Computed values

Calculations on hexagonal BN with optB88-vdW yield a volume per atom of 9.0 Å³ per atom. In experiments on BN (P63/mmc), the volume is 9.04 Å³/atom (diffraction).

With PBEsol, we obtain for HfGeSi2O8 (Pmmm) a computed min. direct gap of 1.581 eV.

With LDA, we obtain for zinc blende BP ((001) plane strained biaxially by +3%) (remark: without LO-TO splitting) a highest optical phonon frequency at Γ of 793 1/cm. Measurements on unstrained BP (zinc blende, F-43m) find a highest zone-centre phonon of 794 cm⁻¹ (300 K, Raman scattering).

With r2SCAN, we obtain for CdZn4SeTe4 (R-3m) (remark: doubtful) an electronic density of states near the Fermi level (within about 0.2 eV) of 0.330 states/eV per atom.

Calculations on buetschliite (CaK2C2O6) with PBEsol yield an E_form of -2.09 eV/atom.

Calculations on wurtzite HgSe (same cell size and shape as CdSe) with PBE yield a G_VRH of 12.44 GPa, an aggregate Young's modulus Y (VRH) of 34.45 GPa, a C11 of 67.87 GPa, a C12 of 45.21 GPa, a C13 of 36.31 GPa and a C33 of 77.89 GPa. When unstrained HgSe (F-43m) is measured, the shear modulus is 14.8 GPa (isotropic average of measured elastic constants).

With PBE, we obtain for a two-dimensional (2D) nanosheet of Sb2Te3 (biaxial in-plane strain ε = +3%) (remark: without LO-TO splitting) a highest optical phonon frequency at Γ of 158 1/cm.

Calculations on AlNaSiO4 (P63) with PBE yield an E_form of -2.73 eV/atom. Experiment gives AlNaSiO4 (nepheline, P63) a formation enthalpy of -2094.7 kJ/mol, or -3.1014 eV/atom (298 K).